First-principles data

crystal & symmetry & measured & functional & remark & E_form [eV/atom] \\
\hline
Cu2BiSbS2Cl4 & Amm2, no. 38 & - & DFT-LDA & doubtful: it includes the strain energy of another functional's geometry & -0.7 \\
UAuAs2 & P4/nmm & - & r2SCAN meta-GGA & - & -0.6 \\
MgCePd2P2 & P-3m1, no. 164 & - & RPA@r²SCAN & - & -1.0 \\
Sc3SbTe2 & C2/c, no. 15 & - & r2SCAN meta-GGA & - & -1.3 \\
TiRu4Al3 & Cmmm, no. 65 & - & MACE-MPA-0 (machine-learned potential) & - & -0.7 \\
Ru2RhAl4 & R-3m, no. 166 & - & MACE-MPA-0 (machine-learned potential) & - & -0.6 \\
CuCoS2 & P6_3/mmc, no. 194 & - & GGA-PBEsol & - & -0.4 \\
KLaAs & Imm2, no. 44 & - & GGA-PBEsol & - & -0.5 \\
TeSe3O & P1, no. 1 & - & r2SCAN meta-GGA & doubtful: it includes the strain energy of another functional's geometry & -0.2 \\
Ti2Cu3 & P4/nmm, no. 129 & formation enthalpy = -46.8 kJ/mol (calorimetry) & PET-OMat-S (machine-learned potential) & - & -0.1 \\
Cu3Sn2Sb & P4/mmm & - & vdW-DF2 & doubtful: it includes the strain energy of another functional's geometry & 0.5 \\
VTi2SiC4 & P3m1, no. 156 & - & GGA-PBEsol & - & 0.0 \\